First-principles data

[DFT (r2SCAN)] cubic Be3CdTe4 (space group P-43m, No. 215): atomic volume = 25.6 A^3/atom
[DFT (r2SCAN)] A15 niobium-germanium, [001] axis strained uniaxially by +3%: atomic volume = 17.2 A^3/atom; vs observed: unstrained Nb3Ge (Pm-3n): volume 17.25 Å³/atom (diffraction)
[vdW-DF2] orthorhombic palladium diarsenide (PdAs2) (space group Pnnm, No. 58): E_form = -0.19 eV per atom
[optB88-vdW] trigonal SrAg2Te2 (space group P-3m1, No. 164): atomic volume = 29.8 A^3/atom
[DFT (PBEsol)] rhombohedral InB4NAs4 (space group R3m, No. 160): atomic volume = 14.0 A^3/atom
[DFT (r2SCAN)] AlBN2 (space group Pmn21), +3% biaxial strain in the (100) plane: lattice constant a = 2.794 Å, cell length b = 5.167 Å, unit-cell edge length c = 4.653 Å, density = 3.253 g/cc, average nearest-neighbor distance = 1.676 Å, shortest N nearest-neighbour distance = 1.580 Å
[PET-MAD-S 1.6 (machine-learned potential)] orthorhombic Hf3Ti2In (space group Cmmm, No. 65): bulk modulus B = 99 GPa
[rVV10] Ta2V (space group P4/nmm): average DOS within approximately ±0.4 eV of the Fermi level = 1.423 states/eV per atom
[r2SCAN+rVV10] Ba2GaTaO6 (space group Fm-3m) (remark: doubtful): harmonic average of the effective mass of holes over crystal directions = 1.295 m_e
[DFT (PBEsol)] LaPtAl4Ge2 (space group R-3m), on the lattice of LaNiAl4Ge2 (remark: without LO-TO splitting): maximum zone-center phonon frequency (no LO-TO splitting) = 335 cm⁻¹
[SevenNet-l3i5 (machine-learned potential)] tetragonal Sr2SiGeN4 (space group I-4, No. 82): Hill-averaged shear modulus GH = 55.85 GPa, Hill Young's modulus EH = 145.2 GPa, highest Γ-point phonon frequency of the simulation cell = 802.1 cm⁻¹, energy of mixing ΔE_mix (reference states: SrGeN2 and SrSiN2, both in space group I-42d) = 9.073 meV/atom, Poisson's ratio (Hill) = 0.299, longitudinal wave velocity of the polycrystalline aggregate = 6.319 km s⁻¹
[DFT (PBEsol)] hexagonal Ti2Sn (space group P63/mmc, No. 194), external pressure of 8 GPa: atomic volume = 16.7 A^3/atom; vs observed: Ti2Sn (P63/mmc) at ambient pressure: volume 17.81 Å³/atom (diffraction)
[DFT (PBEsol)] trigonal InGa4BSb6 (space group P3m1, No. 156): wavenumber of the lowest-lying optical phonon at the Brillouin zone centre (negative if imaginary) = 26.14 cm⁻¹
[DFT (r2SCAN)] tetragonal germanium(IV) sulfide (GeS2) (space group I-42d, No. 122), [110] axis strained uniaxially by -1.2% (remark: without LO-TO splitting): maximum zone-center phonon frequency (no LO-TO splitting) = 404 cm⁻¹
[r2SCAN+D3(BJ)-ATM] cubic Li6SbO5I (space group F-43m, No. 216) (remark: doubtful): harmonic average of the effective mass of holes over crystal directions = 2.596 m_e
[DFT (r2SCAN)] hexagonal tantalum mononitride (TaN) (space group P-62m, No. 189), external pressure of 4 GPa: average DOS within approximately ±0.2 eV of the Fermi level = 0.084 states/eV per atom
[DFT (PBEsol)] FePtNi2 (space group P4/mmm): atomic volume = 12.0 A^3/atom
[DFT (r2SCAN)] trigonal V2MoCo9 (space group P-3m1, No. 164): atomic volume = 10.7 A^3/atom
[hybrid DFT (HSE06)] orthorhombic HfScSi (space group Ima2, No. 46) (remark: without LO-TO splitting): maximum zone-center phonon frequency (no LO-TO splitting) = 315 cm⁻¹
[hybrid DFT (HSE06)] ZrSc2Pt3Pd3In3 (space group Imm2), -1% biaxial strain in the (100) plane: atomic volume = 17.4 A^3/atom
[DFT (r2SCAN)] tetragonal Tl2PtBr5Cl (space group I4mm, No. 107): lattice constant a = 7.287 Å, unit-cell edge length c = 10.18 Å, density = 6.380 g/cc, average nearest-neighbor distance = 2.699 Å
[M05] Sr2Ca2IBr7 (space group Cm): calculated VBM–CBM gap = 6.37 eV
[DFT (PBEsol)] FeTaF6 (space group Fm-3m), -2% uniaxial strain along [001]: magnetic moment = 0.38 μB/atom
[PET-OMat-S (machine-learned potential)] tetragonal Pt5GaP (space group P4/mmm, No. 123), lattice parameters set to Pt5SnP values: wavenumber of the lowest-lying optical phonon at the Brillouin zone centre (negative if imaginary) = 42.63 cm⁻¹
[DFT (r2SCAN)] Ca3AsFBr2 (space group P4/mmm): E_form = -2.31 eV per atom
[PET-OMat-S (machine-learned potential)] orthorhombic WPdCo (space group Cmcm, No. 63): Hill-averaged shear modulus GH = 99.45 GPa, Hill Young's modulus EH = 262.8 GPa, Poisson's ratio (Hill) = 0.321, longitudinal wave velocity of the polycrystalline aggregate = 5.172 km s⁻¹, polycrystalline shear wave velocity = 2.653 km s⁻¹, θD from elastic constants = 369.9 K
[AM05] tetragonal V3Al (space group P4/mmm, No. 123), -2.4% equibiaxial strain in (100): atomic volume = 13.2 A^3/atom
[DFT (PBEsol)] tetragonal BeZnGeTe4 (space group I-4, No. 82): calculated minimum direct band gap = 0.589 eV
[sX-LDA] Ba2InO3Cl (space group P4/nmm): calculated minimum direct band gap = 3.824 eV
[DFT (PBEsol)] trigonal CoBi2O6 (space group P-31m, No. 162), [0001] axis strained uniaxially by +2.4%: E(ε) − E(0) = 1.011 meV/atom
[DFT (PBEsol)] orthorhombic InAl4NAs4 (space group Imm2, No. 44): longitudinal wave velocity of the polycrystalline aggregate = 5.505 km s⁻¹, polycrystalline shear wave velocity = 2.992 km s⁻¹, θD from elastic constants = 363.9 K
[SevenNet-0 (machine-learned potential)] tetragonal AgZn2InS4 (space group I-42m, No. 121): E_form = -0.61 eV per atom